LuOBr (space group R-3m, no. 166), freestanding sheet, 1-layer | rVV10 | E_vac − E_VBM: 7.17 eV
PdPt2 (space group I4/mmm, no. 139), (1 1 0)-oriented surface, 5.9-Å-thick slab | DFT-PBEsol | E_vac − EF: 5.57 eV
Sn5CdTeS5 (space group Cm, no. 8) | DFT-r2SCAN | mean Te–neighbor distance (6 nearest neighbors): 3.113 angstrom | mean S–neighbor distance (6 nearest neighbors): 2.985 angstrom
Sn2BaGe2 (space group I4/mmm, no. 139), neutral antisite Ge on the Sn sublattice (Ge_Sn), simulation box of 25 atoms | DFT-HSE06 | electronic density of states near the Fermi level (within about 0.4 eV): 0.332 states/eV per atom
Ba4Zn2As2BiSb (space group Pm, no. 6) | DFT-PBEsol | cell volume per atom: 34.2 Å3/atom
Pd4ScCa2Ge3 (space group P-4m2, no. 115) | DFT-r2SCAN | E_form: -0.80 eV atom⁻¹
NiTa2O6 (space group P42/mnm), (100) surface, 7.1 Å film | DFT-HSE06 | average distance from each atom to its closest neighbor: 1.907 angstrom | vertical distance between the film's topmost and bottommost nuclei: 6.771 angstrom | smallest interatomic separation: 1.806 angstrom
Mg6Ba2Si2Ge (space group Amm2, no. 38) | DFT (LDA) (remark: doubtful: it includes the strain energy of another functional's geometry) | mixing enthalpy with respect to P-62m Ba2Mg6Ge3 and P-62m Ba2Mg6Si3: 0.003 meV per atom
Cu4ScP2 (space group R-3m, no. 166), (11-20)-oriented surface, 5.9-Å-thick slab | DFT (LDA) | E_vac − EF: 4.78 eV
InTiHf2N (space group P4/mmm, no. 123), neutral antisite Ti on the In sublattice (Ti_In), simulation box of 30 atoms | DFT-PBEsol | calculated gap between the highest occupied and lowest unoccupied levels: 0.000 eV
Ca2Ir2Al3 (space group C2/m), neutral Ca vacancy, 28-atom cell, from the pure elements | OFR2 (remark: doubtful: it includes the strain energy of another functional's geometry) | E_form: 2.90 eV
Cu2MgSr (space group P63/mmc, no. 194), neutral C interstitial (C_i), 32-atom host supercell, chemical potentials taken from the elemental phases | DFT-r2SCAN | E_form: 1.57 eV
CaTi2O4 (space group Cmcm), Ag substituting for Ca, 1 in 6 | PET-MAD-S 1.6 (machine-learned potential) | substitution energy E_sub: 4.34 eV
Au2Sr3 (space group R-3, no. 148) | r²SCAN+SOC | electronic density of states near the Fermi level (within about 0.4 eV): 0.647 states/eV per atom
Pd3IrAs8 (space group R-3, no. 148), P substituting for As (P_As) (next to 1 As and 3 Pd), 1 of 16 replaced | DFT-PBEsol | substitution energy E_sub: -0.09 eV
zircon-type ScAsO4, neutral O vacancy (V_O), simulation box of 36 atoms | DFT-PBEsol | calculated largest Eg near the Fermi energy: 2.877 eV | calculated gap between the highest occupied and lowest unoccupied levels: 2.877 eV
Rb2Si2Se5 (space group C2/c, no. 15), (0 1 0)-oriented surface, 8.0-Å-thick slab | DFT-PBEsol | E_vac − E_VBM: 5.10 eV
Sc8CN3S3 (space group R-3m), neutral C-on-N antisite, 60-atom cell, from the pure elements | DFT-PBEsol | E_form: 2.48 eV
O3-type TiNaS2 | DFT-r2SCAN | cell volume per atom: 18.0 Å3/atom [measured: volume = 17.87 Å³/atom (diffraction)]
Ga2IrBa (space group P63/mmc, no. 194), neutral Ir interstitial (Ir_i), 32-atom host supercell, chemical potentials taken from the elemental phases | PET-OMAD-S (machine-learned potential) | E_form: 1.59 eV
TlF (space group Pbcm, no. 57), freestanding sheet, 1-layer | HSE06@PBE | CBM depth below vacuum: 2.11 eV
ZrNiInSe3 (space group Cmcm), Co substituting for Ni, 1 in 6 | PET-OMat-S (machine-learned potential) | substitution energy E_sub: 0.24 eV
CuBa2TeO6 (space group C2/m, no. 12), neutral Ba vacancy (V_Ba) (12-fold site), simulation box of 40 atoms | PBE0-1/3 | calculated gap between the highest occupied and lowest unoccupied levels: 2.571 eV | total magnetization of the cell: 4 Bohr magnetons | largest on-site spin moment: 0.999 Bohr magnetons
Zn4Pd5Sc (space group P4/mmm, no. 123) | DFT-r2SCAN | calculated electronic band gap: 0.00 eV
Rh5Ge2Si (space group Pbam, no. 55) | DFT-HSE06 | electronic density of states near the Fermi level (within about 0.4 eV): 0.379 states/eV per atom
CuK2P (space group Cmcm, no. 63), neutral Cu vacancy (V_Cu), simulation box of 32 atoms | EV93 | total magnetization of the cell: 1.001 Bohr magnetons | largest on-site spin moment: 0.140 Bohr magnetons
RhNb7 (space group R-3m, no. 166), neutral Nb vacancy (V_Nb) (site 3 of 3), simulation box of 32 atoms | DFT-r2SCAN | average nearest-neighbor outward relaxation at the defect site: -0.078 angstrom | maximum host-atom displacement Δr_max: 0.128 angstrom
SrSbO2Cl (space group Cmcm, no. 63), (1 0 0)-oriented surface, 11.3-Å-thick slab | DFT-PBEsol | E_vac − E_VBM: 6.08 eV
BiAlCd2O6 (space group R3, no. 146), In substituting for Cd (In_Cd) (site 2 of 2), 1 of 8 replaced | DFT-PBEsol | substitution energy E_sub: -1.19 eV
Zr3Sn2Se8 (space group C2/m, no. 12), (1 1 0)-oriented surface, 20.0-Å-thick slab | DFT-HSE06 | E_vac − E_VBM: 5.61 eV
CuAuPtTi (space group I-4m2, no. 119), (1 0 0)-oriented surface, 11.7-Å-thick slab | WC | calculated electronic band gap: 0.00 eV
In4GaPAs4 (space group Cm) | r²SCANh+SOC | calculated largest Eg near the Fermi energy: 0.774 eV | calculated gap between the highest occupied and lowest unoccupied levels: 0.774 eV